Computed values

trigonal Mg₂Hg₄SSe₅ (P3m1), -3% biaxial strain in (0001), no Poisson relaxation
functional: r2SCAN+D3(BJ)
remark: doubtful: the gap is so narrow that the bands may be crossed or inverted
calculated band gap: 0.0 eV

Fe5Pb (Cmmm)
functional: DFT-r2SCAN
formation energy: 0.3 eV per atom

tetragonal intermetallic Ti₄FeCu₃ (P4/mmm)
functional: DFT-r2SCAN
remark: doubtful
density: 6.448 g/cm³
mean distance to the nearest neighbour: 2.621 Å
lattice constant a: 3.039 Å
lattice constant c: 12.21 Å
mean distance from the Ti site to its first shell of neighbours: 2.743 Å

monoclinic In₃Al₂PSb₄ (C2)
functional: MACE-MPA-0+D3(BJ) (machine-learned potential)
remark: without LO-TO splitting
highest zone-center phonon: 407 cm⁻¹

tetragonal nickel aluminum arsenide (Ni₁₂AlAs₃) (P4/mmm)
functional: DFT-HSE06
formation energy: -0.2 eV per atom

B₂NP, 2D sheet
functional: DFT-PBEsol
remark: without LO-TO splitting
highest zone-center phonon: 1181 cm⁻¹

trigonal Pb₃STe₂ (P3m1)
functional: MACE-MPA-0 (machine-learned potential)
elastic constant C11: 25.50 GPa
elastic constant C12: 36.73 GPa
elastic constant C13: 9.97 GPa
elastic constant C33: 46.05 GPa
elastic constant C44: 6.84 GPa

V6GaPt (Pm-3)
functional: MACE-MPA-0 (machine-learned potential)
longitudinal speed of sound in a polycrystal: 5.332 km/s
transverse speed of sound in a polycrystal: 2.817 km/s
elastic Debye temperature: 391.0 K

tetragonal mercury zinc telluride (Hg₂ZnTe₃) (I4/mmm)
functional: DFT-HSE06
lowest optical phonon at the zone centre (negative if imaginary): -62.34 cm⁻¹

orthorhombic intermetallic Li₅AgCu (Imm2)
functional: DFT-PBEsol
remark: without LO-TO splitting
highest zone-center phonon: 408 cm⁻¹

orthorhombic rhenium titanium selenide (ReTiSe₄) (Cmmm)
functional: DFT-PBEsol
density of states within about 0.2 eV of the Fermi level: 0.741 states/eV per atom

cubic indium telluride (In₇Te) (Fm3̄m), +0.75% uniaxial deformation along [110]
functional: r2SCAN+SOC
remark: doubtful: the k-mesh, or the interpolation on it, may be too coarse
density of states within about 0.2 eV of the Fermi level: 0.357 states/eV per atom

tetragonal AgAlSiTe₄ (I4̄)
functional: B1WC
calculated band gap: 1.8 eV

tetragonal In₃PAs₂ (I4̄m2)
functional: SevenNet-0+D3(BJ) (machine-learned potential)
shear modulus (Hill average): 21.78 GPa
Young's modulus (Hill average): 57.88 GPa
elastic constant C11: 88.89 GPa
elastic constant C12: 37.22 GPa
elastic constant C13: 44.51 GPa
elastic constant C33: 76.94 GPa

orthorhombic chromium silver telluride (CrAg₃Te₄) (Imm2)
functional: DFT-PBEsol
density of states within about 0.4 eV of the Fermi level: 0.536 states/eV per atom
spin polarisation near the Fermi level: 34.38 %
largest spin moment on one atom: 2.562 μB
energy relative to the P-43m order: 8.869 meV/atom

PtNi3Ge2Si2 (Pm)
functional: DFT-r2SCAN
density of states within about 0.2 eV of the Fermi level: 0.292 states/eV per atom

YGeTaO6 (P-31m)
functional: rSCAN
remark: doubtful: it includes the strain energy of another functional's geometry
energy relative to the P-31c order: 17.82 meV/atom

monoclinic KLiTeBr₄Cl₂ (C2)
functional: DFT-PBEsol
formation energy: -1.2 eV per atom

rhombohedral mercury molybdenum fluoride (HgMoF₆) (R3̄m)
functional: DFT-PBEsol
calculated band gap: 0.6 eV

triclinic C₄H₈N₂O₂Se (P1̄), +3% uniaxial deformation along [010]
functional: PBEsol+D3(BJ)
calculated band gap: 2.4 eV

tetragonal Fe₃GeO₄ (I4̄2m)
functional: HSEsol
remark: not the ground state
largest spin moment on one atom: 3.754 μB

rhombohedral platinum palladium sulfide (Pt₃PdS₈) (R3̄m)
functional: rev-vdW-DF2
volume: 20 Å³ per atom

KPH (P1), +3% uniaxial strain along [100], other dimensions held
functional: DFT-HSE06
calculated smallest direct gap: 2.924 eV

trigonal intermetallic NbWMn₄ (P3̄m1), +2% isotropic strain within the (0001) plane
functional: DFT-r2SCAN
calculated band gap: 0.0 eV

orthorhombic indium tantalate (InTaO₄) (Cmcm)
functional: mBEEF
volume: 15 Å³ per atom
experiment: InTaO4 (P2/c): volume 11.98 Å³/atom (diffraction)

NbWAl2Rh2 (Imm2), on the lattice of NbWRu2Rh2
functional: DFT-HSE06
density of states within about 0.2 eV of the Fermi level: 0.663 states/eV per atom

cubic intermetallic CaCu (Pm3̄m), at the lattice parameters of CaZn
functional: DFT-PBEsol
bulk modulus: 28 GPa

NbMoCo10 (R-3)
functional: SevenNet-l3i5 (machine-learned potential)
formation energy: 0.0 eV per atom

In2Ga2AsSb3 (R-3m), -2.25% uniaxial strain along [0001], other dimensions held
functional: DFT-r2SCAN
energy relative to the unstrained cell: 3.276 meV/atom
uniaxial stress, positive in tension: -1.922 GPa

monoclinic In₃GaS₄Te₂ (Cm)
functional: DFT-r2SCAN
lattice constant a: 13.71 Å
lattice constant b: 4.022 Å
lattice constant c: 11.90 Å
density: 4.467 g/cm³
mean distance to the nearest neighbour: 2.470 Å
β of the conventional cell: 115.2 °

Si4CSn3 (Pmm2), +1% biaxial strain in the (001) plane
functional: SCAN
density of states within about 0.2 eV of the Fermi level: 0.118 states/eV per atom

Sc2TiAs3 (P-3m1)
functional: DFT-PBEsol
formation energy: -1.2 eV per atom